First-principles data

## CaGeO3 perovskite in Pnma
r2SCAN+rVV10 results
volume: 10.3 Å³/atom
measured: volume 10.32 Å³/atom (diffraction)

## A15 V3Sn in Pm-3n
SCAN results
lattice parameter a: 4.920 Å
measured: a = 4.975 Å (diffraction)

## brannerite-type MgV2O6 in C2/m
RPBE results
remark: it relaxed far from the starting structure
calculated band gap: 2.52 eV

## monoclinic CsSbS2 in P21/c, on the r2SCAN+rVV10 structure
HSE06 results
calculated band gap: 2.62 eV

## monoclinic Pb3Bi(PO4)3 in Cc
PBEsol results
calculated band gap: 3.72 eV

## orthorhombic YTe3 in Cmcm
HSE06+D3 results
ΘD: 237 K
measured: Debye temperature 184 K (in the charge-density-wave state, from the low-temperature heat capacity, on a single crystal)

## Tl2CdSnSe4 in I-42m, on the r2SCAN+rVV10 structure
G0W0 from r2SCAN, plus r2SCAN's shift by spin-orbit coupling results
calculated band gap: 1.33 eV
measured: band gap 1.39 eV (optical)

## orthorhombic LuNiSi3 in Cmmm
rev-vdW-DF2 results
lattice parameter a: 3.891 Å
lattice constant b: 20.807 Å
c-axis length: 3.881 Å

## orthorhombic CuGeO3 in Pmma
HSE06 results
lattice parameter a: 9.036 Å
lattice constant b: 2.946 Å
c-axis length: 4.944 Å
measured: a = 8.475, b = 2.943, c = 4.802 Å (on the paper's own axes)

## trigonal CsTa3O6(SeO3)2 in P-3m1, on the r2SCAN structure
r2SCANh results
calculated band gap: 3.99 eV

## Y3Ga5O12 in Ia-3d
PBEsol results
elastic tensor component C33: 274 GPa
elastic tensor component C44: 88.2 GPa
elastic tensor component C66: 88.2 GPa
measured: C44 95.5 GPa (garnet, single crystal, 300 K)

## spinel CoCr2O4
PBE results
ΔEf: -1.66 eV per atom
measured: formation enthalpy -1432.2 kJ/mol, or -2.1205 eV/atom (spinel, 298 K)